When KYS2 (space group R-3m) is calculated with r²SCAN+rVV10, the theoretical smallest direct gap is 3.382 eV. We ran DFT-r2SCAN on low quartz (silica) (-1.5% equibiaxial strain in (0001)) and found that its theoretical smallest direct gap is 6.821 eV. As measured, unstrained SiO2 (P42/mnm) has an optical gap of 8.75 eV (single crystal, 290 K, optical absorption threshold). We ran PBE0@PBE on ordered Sn0.5Si0.5O2 (space group I-4) and found that its theoretical smallest direct gap is 6.177 eV. We ran DFT-PBE on YSeF (yttrium fluoroselenide) (space group R-3m) and found that its theoretical smallest direct gap is 3.142 eV. When rock-salt BaSe (space group Fm-3m) is calculated with WC, the theoretical smallest direct gap is 2.024 eV. In the lab, it shows a smallest direct gap of 3.66 eV (NaCl structure, 2 K, at X). We ran RPBE on zinc-blende CdTe (space group F-43m) (+1% biaxial strain in the (001) plane) and found that its theoretical smallest direct gap is 0.830 eV. Measurements on unstrained CdTe (zincblende, F-43m) find a band gap of 1.43 eV (298 K). We ran DFT-PBEsol on KO3Br (space group R3m) (+1.2% biaxial strain in the (0001) plane) and found that its theoretical smallest direct gap is 3.568 eV. We ran DFT-PBE on B1 calcium telluride (-3% equibiaxial strain in (111)) and found that its theoretical smallest direct gap is 2.322 eV. We ran DFT-HSE06 on zinc-blende cadmium selenide and found that its theoretical smallest direct gap is 1.232 eV. Experimentally, CdSe (F-43m) has a band gap of 1.7 eV (zincblende, 300 K). We ran HSEsol on zinc-blende GaN (space group F-43m) and found that its theoretical smallest direct gap is 2.995 eV. When GaN (F-43m) is measured, the band gap is 3.3 eV (zincblende, 0 K). We ran DFT-PBEsol on ordered In0.25Al0.75As (space group P-43m) and found that its theoretical smallest direct gap is 1.300 eV. When RbYS2 (space group R-3m) is calculated with HSE06@PBE, the theoretical smallest direct gap is 4.044 eV. When ordered Mg0.5Zn0.5O (space group P-6m2) is calculated with GW (G₀W₀@PBE), the theoretical smallest direct gap is 3.777 eV. In experiments on Mg0.5Zn0.5O (alloy, P63mc), the band gap is 4.5 eV (film). We ran GW (G₀W₀@PBE) on NaN3 (space group R-3m) (at 6 GPa) and found that its theoretical smallest direct gap is 7.989 eV. We ran DFT-PBEsol on B1 sodium bromide (uniaxial [001] strain of +2%) and found that its theoretical smallest direct gap is 4.029 eV. Experimentally, unstrained NaBr (Fm-3m) has a band gap of 7.1 eV. When zinc-blende gallium arsenide (space group F-43m) is calculated with GW (G₀W₀@PBE), the theoretical smallest direct gap is 1.351 eV. When it is measured, the band gap is 1.43 eV (zincblende). We ran AM05 on rock-salt potassium fluoride (under an applied pressure of 5 GPa) and found that its theoretical smallest direct gap is 6.814 eV. Experimentally, KF (Fm-3m) at ambient pressure has a band gap of 10.8 eV. When AlBN2 (space group R3m) (under biaxial strain of +3% in the (0001) plane, other dimensions fixed) is calculated with DFT-PBEsol, the theoretical smallest direct gap is 3.764 eV. When zinc-blende aluminum arsenide (space group F-43m) (uniaxial [001] strain of +4.5%) is calculated with PBE0, the theoretical smallest direct gap is 3.256 eV. Experimentally, unstrained AlAs (zincblende, F-43m) has a smallest direct gap of 3.14 eV (300 K, transmission). We ran HSE06@PBE on KI (space group Fm-3m) (at 1 GPa) and found that its theoretical smallest direct gap is 5.091 eV. Measurements on KI (rocksalt, Fm-3m) at ambient pressure find a band gap of 6.3 eV (80 K, direct, Γ15(3/2)-Γ1 interband threshold, optical absorption). When NaSbN2 (space group R-3m) is calculated with DFT (LDA), the theoretical smallest direct gap is 1.666 eV. When Na3As-type sodium phosphide is calculated with DFT-HSE06, the theoretical smallest direct gap is 1.105 eV. We ran GW (G₀W₀@PBE) on zinc-blende ZnS and found that its theoretical smallest direct gap is 3.417 eV. Experiment gives it a band gap of 3.7 eV (sphalerite, 0 K). We ran DFT-PBE on HfNiGe (space group F-43m) (in the HfNiSn lattice) and found that its theoretical smallest direct gap is 1.263 eV. We ran GW (G₀W₀@PBE) on BN (boron nitride) (space group F-43m) (under biaxial strain of +3% in the (110) plane, other dimensions fixed) and found that its theoretical smallest direct gap is 10.16 eV. As measured, BN (hexagonal (h-BN), P63/mmc) has a smallest direct gap of 6.45 eV (film, doped, 300 K, photocurrent excitation spectroscopy). We ran HSE06@PBE on hexagonal La2O3 (space group P-3m1) (+2.4% biaxial strain in the (0001) plane) and found that its theoretical smallest direct gap is 5.842 eV. Experiment gives La2O3 (C-form, Ia-3) an optical gap of 5.6 eV (film, onset of strong absorption, UV absorption edge). We ran DFT-PBEsol on SrHgO2 (space group R-3m) (in the BaHgO2 lattice) and found that its theoretical smallest direct gap is 2.688 eV. We ran HSE06@PBE on Al2BAs3 (space group I-4m2) (on the lattice of Al2BP3) and found that its theoretical smallest direct gap is 1.470 eV. We ran PBEsol+D3(BJ) on ZnSiN2 (zinc silicon nitride) (space group R3m) (+1.5% equibiaxial strain in (11-20)) and found that its theoretical smallest direct gap is 0.544 eV. We ran DFT-PBE on B2AsSb (space group R3m) (under an applied pressure of 8 GPa) and found that its theoretical smallest direct gap is 1.787 eV. We ran PBE0@PBE on ordered Cd0.5Mg0.5S (space group R3m) and found that its theoretical smallest direct gap is 3.616 eV. When B3N2P (space group I-4m2) is calculated with HSE06@PBE, the theoretical smallest direct gap is 2.546 eV.